Calculated properties

GGA-PBEsol run on Al3Fe2Mn (101) surface (space group P4/mmm, No. 123), 5.4 Å thick finished: net magnetization = 0.79 Bohr magnetons per atom
HSE run on Ga7AlP8 (space group R3m) finished: theoretical largest energy gap near the Fermi level = 2.241 eV, theoretical electronic gap between occupied and empty levels = 2.241 eV
vdW-DF-cx run on rhombohedral CrCl3 (space group R-3) finished: max. atomic spin moment ms = 2.955 Bohr magnetons [experimental value: ordered moment 2.86 μB (single crystal, for Cr, 5.5 K, single-crystal neutron diffraction)]
rVV10 run on Ta3Te2 (space group I4/mmm, No. 139), 2D sheet, 2-layer finished: work function φ = 3.83 eV
vdW-DF3-opt1 run on Al2PtIr2MnHf2 (space group P-4m2, No. 115) finished: N(E) within ~0.4 eV of EF = 0.378 states/eV per atom
WC run on IrAsTe (space group P21/c, No. 14), neutral Ir self-interstitial, 24-atom cell, μi = μi(pure element) (remark: doubtful: it includes the strain energy of another functional's geometry) finished: formation enthalpy = 2.98 eV
vdW-DF-C09 run on ilmenite-type calcium stannate, substitutional Se on the Sn site, substitution level 1/6 finished: theoretical largest energy gap near the Fermi level = 2.302 eV, theoretical electronic gap between occupied and empty levels = 2.302 eV [experimental value: undoped CaSnO3 (R-3): band gap 4.4 eV (powder, optical absorption)]
r²SCAN run on chalcopyrite copper indium diselenide finished: theoretical electronic gap between occupied and empty levels = 0.035 eV
GGA-PBEsol run on MgCaP2Se6, neutral Mg-on-Se antisite defect in a sheet, 30-atom host supercell finished: geometric thickness (center to center of the outermost atoms) = 4.332 Å, greatest distance moved by any host atom = 0.759 Å
rVV10 run on CoMnSe2 (space group P-4m2, No. 115) (remark: doubtful) finished: bulk modulus B = 33 GPa
SevenNet-l3i5 (machine-learned potential) run on Ru9ZrHf2C3 (space group P-3m1, No. 164) finished: bulk modulus B = 258 GPa
optPBE-vdW run on Mn2BaC2 (100) surface (space group I4/mmm, No. 139), 8.9 Å thick finished: N(E) within ~0.2 eV of EF = 0.752 states/eV per atom, spin polarization near the Fermi level = -33.14 %, max. atomic spin moment ms = 1.503 Bohr magnetons
PET-OMAD-S (machine-learned potential) run on ZrTi2Si2 (space group P4/mbm) finished: mean atomic volume = 15.9 A^3/atom
GGA-PBEsol run on Bi2Au3Rb2Fr (space group R-3m, No. 166), substitutional Ge on the Bi site, substitution level 1/8 (remark: doubtful) finished: substitution energy E_sub = 0.54 eV
rev-vdW-DF2 run on silicon disulfide (space group P42/nmc, No. 137) finished: C33 = 30.51 GPa, C44 = 12.91 GPa, polycrystalline Poisson's ratio ν (Hill average) = 0.256
r²SCAN run on Cu8Ni (001) surface (space group I4/mmm, No. 139), 5.3 Å thick finished: work function φ = 4.71 eV